Al3AsBP3 (Pmm2), +1.5% equibiaxial strain in (001) / DFT (LDA) / calculated direct band gap: 0.693 eV
CuGaGe (F-43m) / PET-OMAD-S (machine-learned potential) / mean atomic volume: 16.2 Å³/atom
Ca3O8Sn2Sr (Pm) / r²SCAN0 / mean atomic volume: 13.2 Å³/atom
AlCuPdZn (P4mm) / HISS+SOC / density of states within about 0.2 eV of the Fermi energy: 0.216 states/eV per atom / average electron speed at the Fermi level: 12.53 10⁵ m/s
CdP2Sb2Si2Zn (C2) / DFT-HSE06 / formation energy per atom: -0.10 eV/atom
BBrCd2ClCsO3 (R3) / DFT-PBEsol / Debye temperature from elastic constants: 164.0 K
BaCl6LaNa (P3) / MACE-MPA-0 (machine-learned potential) / lowest optical phonon frequency at Γ (imaginary shown as negative): 54.36 cm⁻¹
PbSr3Te4 (Pmmm) / r²SCAN+rVV10 (remark: doubtful: it includes the strain energy of another functional's geometry) / formation energy per atom: -1.64 eV/atom
CsGaS2-mC16 / DFT-PBEsol / low-frequency dielectric constant: 8.9
RuZnZr2 (P4/mmm) / DFT-PBEsol / lowest optical phonon frequency at Γ (imaginary shown as negative): 112.1 cm⁻¹ / phonon-limited in-plane resistivity ρab at 300 K: 29.03 μΩ-cm / phonon contribution to the c-axis resistivity at 300 K: 31.42 μΩ-cm / electron-phonon coupling parameter: 0.299 / electron mean free path at 300 K: 7.265 nm
WCr2 (Fd-3m) / DFT-PBEsol / density of states within about 0.2 eV of the Fermi energy: 1.522 states/eV per atom
Ni3Sn (P6_3/mmc) / DFT-HSE06 / mean atomic volume: 12.5 Å³/atom [experiment: volume = 12.89 Å³/atom (diffraction)]